Simulation summary

With PBE, we obtain for tantalum tetratelluride (TaTe4) in P4/mcc, No. 124 a bulk modulus of 33 GPa.
With PBEsol, we obtain for SrCaPI in Pmm2 (at 3 GPa) a lowest optical phonon at the zone centre (negative if imaginary) of -42.79 cm⁻¹.
With PBEsol, we obtain for TiCoGe in P-62m, No. 189 (+1.5% (0001) biaxial strain, out-of-plane dimension fixed) a density of states within about 0.2 eV of the Fermi level of 0.951 states/eV per atom, a spin polarisation near the Fermi level of 1.25 % and a largest spin moment on one atom of 0.036 μB.
With PET-OMAD-S (machine-learned potential), we obtain for In4GaAs2Sb3 in Cm (+1.5% biaxial strain in the (100) plane) an energy relative to the unstrained cell of 3.548 meV/atom and a mean in-plane stress, positive in tension of 1.219 GPa.
Calculations on rutile germanium(IV) oxide with r2SCAN+D3(BJ)-ATM yield an elastic constant C33 of 591.4 GPa, an elastic constant C44 of 160.5 GPa, a Poisson's ratio (Hill average) of 0.255, a longitudinal speed of sound in a polycrystal of 8.542 km/s, a transverse speed of sound in a polycrystal of 4.896 km/s and an elastic Debye temperature of 771.2 K. In the lab, it shows a C33 of 599.4 GPa (single crystal, ultrasonics), a C44 of 161.5 GPa (single crystal, ultrasonics), a Poisson's ratio of 0.26 (tetragonal), a longitudinal speed of sound of 8.56 km/s (rutile, 298 K), a transverse speed of sound of 4.9 km/s (rutile, 298 K) and a Debye temperature of 870 K (tetragonal).
With HSE06, we obtain for In2Mn2N3Cl3 in P-6m2, No. 187 a largest spin moment on one atom of 3.944 μB.
With MEAM (force field), we obtain for Fe3Co in Cmmm, No. 65 (under uniaxial strain of +0.8% in the [100] direction) an energy relative to the unstrained cell of 0.230 meV/atom and a uniaxial stress, positive in tension of 0.812 GPa.
Calculations on ordered Sn0.25Si0.25Ge0.5 in P3m1, No. 156 (P3m1 chemical order, 17% hetero-pairs) with PBEsol yield a formation energy of 0.08 eV/atom.
With PBE0@PBE, we obtain for silicon(IV) oxide (SiO2) in P213, No. 198 a theoretical band gap of 8.17 eV. In the lab, SiO2 (hexagonal, P3121) shows a band gap of 8.9 eV (direct).
With HSE06, we obtain for orthorhombic germanium(II) telluride a theoretical smallest direct gap of 0.667 eV.
With PBE, we obtain for Tl6NbAsSe8 in P-43m, No. 215 a mean electron effective mass of 0.40 m_e.
Calculations on ordered In0.5Ga0.5Se in P-6m2, No. 187 (in the InGaS2 lattice) with PBE+D3(BJ) yield a theoretical band gap of 0.74 eV.
With SCAN, we obtain for ordered W0.5Mo0.5B2 in P63mc, No. 186 a theoretical band gap of 0.00 eV.
With PBE, we obtain for Fe3SSe2 in P63/mmc, No. 194 a density of states within about 0.4 eV of the Fermi level of 1.092 states/eV per atom, a spin polarisation near the Fermi level of -46.70 %, a largest spin moment on one atom of 2.718 μB and an energy relative to the P-6m2 order of -4.695 meV/atom.
With MACE-MPA-0+D3(BJ) (machine-learned potential), we obtain for ordered CsAgSi0.5Ge0.5O3 in C2, No. 5 a formation energy of -1.69 eV/atom.
Calculations on ordered CdS0.5Te0.5 in Pmmn, No. 59 with PBEsol yield a density of 6.848 g/cm³, a mean distance to the nearest neighbour of 2.732 Å, a lattice constant a of 3.955 Å, a lattice constant b of 5.755 Å, a lattice constant c of 8.193 Å and a mean distance from the Cd site to its 6 nearest neighbours of 2.863 Å.
With LDA, we obtain for YSc2In2N5 in R3m, No. 160 (R3m chemical order, 12% hetero-pairs) a theoretical band gap of 0.77 eV.
Calculations on Au2BiScO4 in P-3m1, No. 164 (+1.5% (0001) biaxial strain, out-of-plane dimension fixed) with r²SCAN yield an energy relative to the unstrained cell of 4.191 meV/atom and a mean in-plane stress, positive in tension of 3.072 GPa.
Calculations on Sn2PbSi in Pmm2, No. 25 with r²SCAN yield a theoretical band gap of 0.00 eV.
With PBEsol, we obtain for ZrCuPb2 in P4/nmm, No. 129 a volume of 21.1 Å³/atom.
With PET-MAD-S 1.6 (machine-learned potential), we obtain for ZnCu2 in I4/mmm, No. 139 (-1% biaxial strain parallel to (001)) an energy relative to the unstrained cell of 0.306 meV/atom and a mean in-plane stress, positive in tension of -0.362 GPa.
Calculations on a free-standing 2D crystal of elemental antimony (Sb) with MACE-MPA-0 (machine-learned potential) yield a mean in-plane Young's modulus of the sheet of 26.34 N/m.
Calculations on W3MoS7Se in P3m1 (-0.5% uniaxial strain along [1-100]) with GFN1-xTB (tight binding) yield a volume of 17.3 Å³/atom.
Calculations on YIn3N4 in R-3m with PBEsol (remark: doubtful: it includes the strain energy of another functional's geometry) yield a formation energy of -0.54 eV/atom.